Simulation summary

monoclinic CuTe2F in P21/c, monoclinic; HSE06; theoretical direct band gap: 0.50 eV; theoretical energy gap including spin-orbit interaction: 0.50 eV
beta-tellurium(IV) oxide, non-spin-polarized; r2SCAN+rVV10; volume: 15.2 Å3/atom [observed: TeO2 (Pbca): volume = 15.36 Å³/atom (diffraction)]
monoclinic yttrium tungsten boride YW4B in P21/m, monoclinic; r2SCAN; crystallographic density D_x: 13.96 g/cm^3; energy relative to the most stable decomposition products: 35 meV per atom; cohesive energy of the solid: 7.16 eV atom⁻¹; D(E_F): 0.38 per eV per atom
tetragonal lithium cobalt manganese sulfide LiCoMn2S4 (001) in I-42m, tetragonal; r2SCAN; work function: 5.91 eV
tetragonal hafnium chromium carbide Hf4CrC5 in I4/m, tetragonal; r2SCAN; E_form: -0.75 eV atom⁻¹
orthorhombic hafnium boride Hf3B in Pnma, orthorhombic; r2SCAN; crystallographic density D_x: 12.82 g/cm^3; energy relative to the most stable decomposition products: 12 meV per atom; cohesive energy of the solid: 6.71 eV atom⁻¹; D(E_F): 0.48 per eV per atom
triclinic AlHfO5B in P-1, triclinic; r2SCAN; crystallographic density D_x: 6.36 g/cm^3; energy relative to the most stable decomposition products: 61 meV per atom; cohesive energy of the solid: 7.01 eV atom⁻¹
monoclinic ordered Ba0.4Sr0.6O in C2/m, monoclinic; r2SCAN; volume: 18.8 Å3/atom
tetragonal barium tungsten oxide BaW2O7 in I4/mmm, tetragonal; r2SCAN; E_form: -2.47 eV atom⁻¹
orthorhombic Sm16AsS15 (401) in Pmmm, orthorhombic; r2SCAN; work function: 2.34 eV
orthorhombic strontium cobalt niobium nitride SrCo2NbN3 in Cmcm, orthorhombic; r2SCAN; crystallographic density D_x: 5.22 g/cm^3; energy relative to the most stable decomposition products: 81 meV per atom; cohesive energy of the solid: 5.26 eV atom⁻¹; D(E_F): 0.39 per eV per atom
cubic niobium iron carbide Nb3Fe3C in Fd-3m, cubic; PBEsol; E_form: -0.32 eV atom⁻¹
hexagonal titanium manganese gallium carbide TiMn2GaC2 in P63/mmc, hexagonal; r2SCAN; theoretical electronic band gap: 0.00 eV
tetragonal barium lanthanum manganese fluoride BaLaMnF7 in I4mm, tetragonal; r2SCAN+U; largest atomic magnetic moment: 4.53 μ_B; saturation magnetic polarisation J_s: 0.00 T; energy gain of the FM state over the most stable alternative spin configuration: -2 meV per magnetic atom
orthorhombic yttrium iron sulfide Y2FeS5 in Pnnm, orthorhombic; r2SCAN+rVV10; crystallographic density D_x: 4.22 g/cm^3; energy relative to the most stable decomposition products: 116 meV per atom; cohesive energy of the solid: 5.24 eV atom⁻¹
C14 HfFe2 in P63/mmc; r2SCAN; largest atomic magnetic moment: 2.56 μ_B; saturation magnetic polarisation J_s: 0.98 T; magnitude of the spin polarization at the Fermi level: 15 %; energy gain of the FM state over the most stable alternative spin configuration: 141 meV per magnetic atom [observed: HfFe2 (Fd-3m): saturation moment per atom = 1.12 μB (4.2 K, saturation magnetization)]
Mn2TiGe in Fm-3m; r2SCAN; E_form: -0.28 eV atom⁻¹
monoclinic Gd4LiH3Br8 in Pm, monoclinic; r2SCAN; B_0: 27 GPa
triclinic TiGeRuO6 in P-1, triclinic; r2SCAN; E_form: -2.10 eV atom⁻¹
trigonal W2SiO6 in P-3m1, trigonal; r2SCAN; volume: 13.0 Å3/atom
orthorhombic titanium vanadium gallium antimonide Ti2V10Ga3Sb in Pmmm, orthorhombic; r2SCAN; theoretical electronic band gap: 0.00 eV
skutterudite CoAs3 in Im-3; r2SCAN; B_0: 124 GPa [observed: bulk modulus = 101 GPa (skutterudite)]
cubic intermetallic Ti2NbV (331) in Fm-3m, cubic; r2SCAN; work function: 3.83 eV
orthorhombic Sc3AsSe6 in C2221, orthorhombic; r2SCAN+rVV10; theoretical electronic band gap: 1.24 eV